Simulation summary

Crystal & Space group & System & Theory & Remark & Result & experiment \\
\hline
B1 yttrium mononitride & - & [001], [110] shear strain component = +3.38% & DFT-HSE06 & - & computed smallest direct gap 1.455 eV; energy relative to the unstrained cell 7.058 meV/atom; shear stress 4.601 GPa & unstrained YN (Fm-3m): smallest direct gap = 1.45 eV (powder, optical absorption edge) \\
NbMo$_4$ & C2/m & - & MACE-MPA-0 (machine-learned potential) & - & lowest optical phonon at the zone centre (negative if imaginary) 155.8 cm⁻¹ & - \\
Zn$_4$Hg$_3$Se$_3$Te$_4$ & R3m & - & DFT-r2SCAN & - & lattice constant a 4.317 Å; lattice constant c 75.11 Å; density 6.617 g/cm³; mean distance to the nearest neighbour 2.616 Å & - \\
In3AlP2As2 & Cmm2 & - & DFT-PBEsol & - & volume 25.3 Å³/atom & - \\
Ta$_2$VWN$_4$ & P3m1 & -3.6% (0001) biaxial strain, out-of-plane dimension fixed & r2SCAN+rVV10 & - & density of states within about 0.2 eV of the Fermi level 0.214 states/eV per atom & - \\
Ag3Te6BrCl2 & P1 & - & DFT-HSE06 & doubtful: the average over energy may be far from the value at the Fermi level itself, and can even change the other way & density of states within about 0.4 eV of the Fermi level 0.198 states/eV per atom & - \\
In$_2$SnN & P6$_3$/mmc & - & DFT-HSE06 & - & computed band gap 0.00 eV & - \\
Ru2CuAl3 & P4/mmm & - & DFT-HSE06 & - & computed band gap 0.00 eV & - \\
HfTa2N & P4/nmm & - & DFT-r2SCAN & - & density of states within about 0.2 eV of the Fermi level 0.613 states/eV per atom; shear modulus (Hill average) 86.93 GPa; Young's modulus (Hill average) 231.0 GPa; elastic constant C11 294.9 GPa; elastic constant C12 181.7 GPa; elastic constant C13 177.6 GPa & - \\
ordered Sn$_{0.5}$Ge$_{0.5}$S$_{0.5}$Se$_{0.5}$ & P2/m & - & MS-B86bl & - & volume 23.4 Å³/atom & - \\
Fe$_2$Si (diiron silicide) & P$\bar{6}$2m & - & TM & - & magnetic moment 1.31 μB/atom & - \\
Ni$_8$AgSn$_3$ & P$\bar{6}$m2 & - & DFT-PBEsol & - & density of states within about 0.4 eV of the Fermi level 0.755 states/eV per atom & - \\
cubic potassium cadmium fluoride & Pm$\bar{3}$m & - & DFT-PBEsol & - & electron effective mass 0.45 m_e & - \\
AgNCO & P2$_1$/m & - & rev-vdW-DF2 & - & hole mass (harmonic mean over directions) 1.494 m_e & - \\
HgBiAsSe & R3m & constrained to the HgInAsSe lattice & DFT-HSE06 & - & computed band gap 0.00 eV & - \\
BaZn$_3$Si & P4/nmm & - & DFT-r2SCAN & - & density 5.642 g/cm³; mean distance to the nearest neighbour 2.711 Å; lattice constant a 6.062 Å; lattice constant c 5.791 Å; mean distance from the Zn site to its first shell of neighbours 2.547 Å & - \\